DFT results

orthorhombic CuBiBaF$_{7}$ [Pna2$_{1}$] by r2SCAN meta-GGA (remark: the magnetic order is undecided) → largest atomic magnetic moment 0.76 μB, μ_0M_s 0.00 T, energetic preference for ferromagnetism over the lowest-lying alternative ordering 0.0 meV per magnetic atom
orthorhombic IrFeMn [Imm2] by r2SCAN meta-GGA → largest atomic magnetic moment 3.64 μB, μ_0M_s 0.10 T, modulus of the electron spin polarization P(E$_{F}$) 4 %, energetic preference for ferromagnetism over the lowest-lying alternative ordering -273 meV per magnetic atom
tetragonal FeMnMgS$_{3}$ [P4/nmm] by r²SCAN+rVV10 → volume per atom 17.6 A^3/atom
hexagonal AuMn$_{3}$Zr$_{2}$ [P6$_{3}$/mmc] by r2SCAN meta-GGA → calculated bandgap 0.00 eV
orthorhombic ordered CrAs$_{0.5}$P$_{0.5}$ [Pmmn], double counting: fixed, kelvin: 600 by PBEsol+DMFT at 600 K with a fixed double counting, paramagnetic → band gap of the paramagnetic state from DMFT 0.0 eV, largest long-time local moment (z component, paramagnetic DMFT) 2.43 μB, largest single-axis instantaneous local moment from dynamical mean-field theory 2.96 μB
SrIn2GeO6 [P-1] by r2SCAN meta-GGA → E$_{f}$ -2.15 eV/atom
tetragonal Mn$_{2}$Ti$_{2}$HfH$_{2}$ [I4/mmm] by r2SCAN meta-GGA → density 7.31 g/cc, signed distance to the hull of all other phases (positive above) 92 meV atom⁻¹, cohesive energy of the solid 4.07 eV/atom, DOS at E$_{F}$ 0.82 per eV per atom
GeSb2S7 [P63cm] by r²SCAN+rVV10 → net spin moment 0.00 Bohr magnetons per atom
Mg3Ni3Rh8Ga2 [Pm-3m], double counting: fixed, kelvin: 600 by PBEsol+DMFT at 600 K with a fixed double counting, paramagnetic → band gap of the paramagnetic state from DMFT 0.0 eV, DMFT mass renormalization 1.60, DMFT electronic specific heat coefficient per formula unit 74.6 mJ/(mol K²), largest long-time local moment (z component, paramagnetic DMFT) 0.50 μB, largest single-axis instantaneous local moment from dynamical mean-field theory 1.15 μB
orthorhombic In$_{2}$SiS$_{5}$ [Cmc2$_{1}$] by r²SCAN+rVV10 → calculated bandgap 1.92 eV
β-CuPd by r2SCAN meta-GGA → E$_{f}$ -0.12 eV/atom [measured: formation enthalpy = -25.3 kJ/mol]
HfAuGeAs [P4/nmm] by r2SCAN meta-GGA → volume per atom 18.4 A^3/atom
LaCo4Ru [Cmmm], (130) surface by r2SCAN meta-GGA → surface energy per unit area 1.73 J/m2
InGa2 [R-3m] by the learned potential PET-MAD, at its own relaxed structure and not DFT's → volume V after geometry optimisation with a machine-learned force field 22.00 A^3/atom, formation energy ΔE$_{f}$ with structures relaxed and evaluated by a machine-learned interatomic potential 0.032 eV/atom, energy relative to competing phases from a machine-learning potential at its own optimized geometries 32 meV atom⁻¹
hexagonal Sc$_{3}$FeNa$_{2}$O$_{7}$ [P6$_{3}$/mmc] by r²SCAN+U → density 3.84 g/cc, signed distance to the hull of all other phases (positive above) 29 meV atom⁻¹
monoclinic Ga$_{2}$Ni$_{7}$Mn$_{3}$Y$_{6}$ [C2/m], (001)-oriented surface by r2SCAN meta-GGA → surface energy per unit area 1.49 J/m2